Simulation summary

According to r2SCAN, B32 NaIn has an atomic volume of 24.5 Å³ per atom. Experiment gives it a volume of 24.63 Å³/atom (diffraction). According to r2SCAN+U, LiCo8O16 (lithium cobalt oxide) (P1, no. 1) has an atomic volume of 10.4 Å³ per atom. At the r2SCAN+U+rVV10 level, In2GaTiBr6 (indium gallium titanium bromide) (P-1, no. 2) shows an atomic volume of 31.4 Å³ per atom. According to r2SCAN+rVV10, Ni2IrTe6 (C2/m) has an atomic volume of 23.3 Å³ per atom. According to r2SCAN, CuAuSe2S2 (P2_1/m, no. 11) has an atomic volume of 21.0 Å³ per atom. According to r2SCAN+U, K2NiF5 (potassium nickel fluoride) (P4/mmm, no. 123) has an atomic volume of 16.1 Å³ per atom. At the r2SCAN+rVV10 level, LaRhSb (lanthanum rhodium antimonide) (I4_1md, no. 109) shows an atomic volume of 24.9 Å³ per atom. According to r2SCAN, Hf2Ga intermetallic (I4/mcm, no. 140) has an atomic volume of 19.6 Å³ per atom. In experiments on it, the volume is 19.74 Å³/atom (diffraction). At the r2SCAN level, Ag8Cr3O12I2 (P63/m) shows an atomic volume of 15.7 Å³ per atom. According to r2SCAN, Ca2YAg2 intermetallic (P4/mbm, no. 127) has an atomic volume of 27.8 Å³ per atom. At the r2SCAN level, Co2In9 intermetallic (P2_1/c, no. 14) shows an atomic volume of 21.1 Å³ per atom. At the r2SCAN level, Cs2RaP2O6 (R-3m) shows an atomic volume of 20.0 Å³ per atom. At the r2SCAN+rVV10 level, KAgZnBr4 (potassium silver zinc bromide) (P2_1/m, no. 11) shows an atomic volume of 28.8 Å³ per atom. According to r2SCAN+U, Rb4SrPu3O12 (rubidium strontium plutonium oxide) (Im-3m, no. 229) has an atomic volume of 16.5 Å³ per atom. According to r2SCAN+rVV10, Y8As3PSe3 (R-3m) has an atomic volume of 25.1 Å³ per atom. According to r2SCAN+rVV10, Rb4BeBr6 (rubidium beryllium bromide) (Cm, no. 8) has an atomic volume of 35.6 Å³ per atom.